Calculated properties

Q: What does SevenNet-l3i5 (machine-learned potential) give for Cd2ZnSe3 [I-4m2]?
A: The elastic constant C44 is 21.81 GPa, the Poisson's ratio (Hill average) is 0.350, the longitudinal speed of sound in a polycrystal is 3.638 km/s, the transverse speed of sound in a polycrystal is 1.748 km/s and the elastic Debye temperature is 193.3 K.

Q: What does DFT-PBEsol give for Zr₄InAlN₂ [P-6m2] ((0001) biaxial strain, ε = +1%)?
A: The lattice constant a is 3.278 Å, the lattice constant c is 14.42 Å, the density is 6.616 g/cm³, the mean distance to the nearest neighbour is 2.452 Å, the shortest distance from Al to its first shell of neighbours is 2.968 Å and the longest distance from Al to its first shell of neighbours is 3.278 Å.

Task: estimate the optB88-vdW result for Ta₃W₃N₄ [P4mm].
Answer: calculated band gap 0.00 eV

Task: estimate the DFT-PBE result for RuCo₃Si₄ [R3] ((0001) biaxial strain, ε = +3%).
Answer: lattice constant a 6.574 Å, lattice constant c 7.689 Å, density 6.756 g/cm³, mean distance to the nearest neighbour 2.324 Å, shortest distance from Co to its first shell of neighbours 2.299 Å and longest distance from Co to its first shell of neighbours 2.847 Å

Task: estimate the DFT-PBEsol result for an atomically thin sheet of TaSnSe₄.
Answer: lattice constant a 3.614 Å, lattice constant b 6.717 Å, mean distance to the nearest neighbour 2.607 Å, height between the outermost atoms 3.123 Å, shortest distance from Ta to its first shell of neighbours 2.573 Å and longest distance from Ta to its first shell of neighbours 2.597 Å

Q: What does DFT (r2SCAN) give for Ag₂FeCrF₇ [Imma]?
A: The largest spin moment on one atom is 3.750 μB.

Task: estimate the PET-OMAD-S (machine-learned potential) result for Rb₂TlSbCl₆ [Fm-3m].
Answer: energy of formation -1.35 eV per atom

Task: estimate the DFT-PBEsol result for Ti₂NbN₃ [Immm].
Answer: density of states within about 0.2 eV of the Fermi level 0.422 states/eV per atom

Task: estimate the AM05 result for NiSi2 [Fm-3m].
Answer: lowest optical phonon at the zone centre (negative if imaginary) 316.4 cm⁻¹

Task: estimate the MACE-MPA-0 (machine-learned potential) result for Ga₃AlN₄ [Amm2] (uniaxially strained by -1% along [010]).
Answer: energy relative to the unstrained cell 0.928 meV/atom and uniaxial stress, positive in tension -2.616 GPa

Task: estimate the DFT (LDA) result for γ-GaSe [R3m] (+3% biaxial strain in the (0001) plane, other dimensions held).
Answer: calculated band gap 0.17 eV
As measured, unstrained GaSe (R3m) has a band gap of 2.0 eV.

Q: What does DFT-PBE give for Sb₂RuFeO₆ [Pmm2] (remark: doubtful)?
A: The volume is 13.7 Å³ per atom.

Task: estimate the DFT (LDA) result for Ba₂ZrTiO₆ [P4/mmm].
Answer: volume 13.3 Å³ per atom

Q: What does DFT-PBEsol give for ZnSnN₂ [R-3m]?
A: The hole mass (harmonic mean over directions) is 0.626 m_e.

Task: estimate the PET-MAD-S 1.6 (machine-learned potential) result for B1-MoN.
Answer: energy of formation -0.11 eV per atom
In experiments on MoN (phase not stated), the formation enthalpy is -17 kcal/mol.

Task: estimate the DFT-PBE result for Mg3ZnO4 [Cmmm].
Answer: volume 9.8 Å³ per atom

Task: estimate the DFT (LDA) result for Mg6S2SeTe3 [Cm].
Answer: mean distance from the Mg site to its 4 nearest neighbours 2.618 Å

Task: estimate the AM05 result for hexagonal MnPtGa [P63/mmc].
Answer: density of states within about 0.2 eV of the Fermi level 0.629 states/eV per atom, spin polarisation near the Fermi level -32.83 % and largest spin moment on one atom 3.562 μB

Q: What does DFT (r2SCAN) give for WHfO4 [Cmmm]?
A: The density of states within about 0.2 eV of the Fermi level is 0.708 states/eV per atom.

Q: What does DFT-PBE give for GaB2As2Sb [P3m1]?
A: The lowest optical phonon at the zone centre (negative if imaginary) is 67.64 cm⁻¹.

Task: estimate the HSEsol result for Li₂CoMn₃O₈ [R3m].
Answer: largest spin moment on one atom 2.945 μB

Q: What does DFT-PBEsol give for Pd?
A: The volume is 14.6 Å³ per atom.
Experimentally, it has a volume of 14.71 Å³/atom (diffraction).

Q: What does hybrid DFT (HSE06) give for an atomically thin sheet of MoTe₂ (under an in-plane biaxial strain of -0.5%)?
A: The calculated band gap is 1.60 eV.

Task: estimate the DFT-PBEsol result for GeSi3C3Sn [P3m1] (+1.5% biaxial strain in the (0001) plane).
Answer: lattice constant a 3.403 Å, lattice constant c 11.32 Å, density 4.559 g/cm³, mean distance to the nearest neighbour 1.963 Å, shortest distance from Si to its first shell of neighbours 1.878 Å and longest distance from Si to its first shell of neighbours 2.042 Å

Q: What does PET-MAD-S 1.6 (machine-learned potential) give for Cu₆SnMoS₈ [Pm] ((001) biaxial strain, ε = +0.5%)?
A: The volume is 18.9 Å³ per atom.

Task: estimate the DFT-PBE result for PbIrAs2 [R3m] (at 4 GPa).
Answer: density of states within about 0.2 eV of the Fermi level 0.468 states/eV per atom and mean Fermi velocity 5.500 10⁵ m/s

Task: estimate the DFT-PBEsol result for Ti₃NbSi₄ [Pmmm].
Answer: energy of formation -0.57 eV per atom

Task: estimate the AM05 result for V5B2Si [I4/mcm] (-2% biaxial strain in the (001) plane).
Answer: density of states within about 0.4 eV of the Fermi level 0.442 states/eV per atom, energy relative to the unstrained cell 15.60 meV/atom and mean in-plane stress, positive in tension -11.81 GPa

Q: What does rSCAN give for NaLiTe2 [P63/mmc] (at 1.5 GPa) (remark: doubtful: the gap is so narrow that the bands may be crossed or inverted)?
A: The calculated smallest direct gap is 0.088 eV.

Q: What does DFT (r2SCAN) give for RbK₂Fe₂O₄ [Fdd2]?
A: The calculated gap between filled and empty bands at the mesh's k-points, which can be wider than the band gap (0 if under 0.1 eV) is 0.30 eV.

Task: estimate the SevenNet-l3i5+D3(BJ) (machine-learned potential) result for W₄SeS₇ [R3m] ((0001) biaxial strain, ε = +1%).
Answer: volume 17.8 Å³ per atom

Q: What does BLYP give for Fe4Pt [R-3m]?
A: The calculated band gap is 0.00 eV.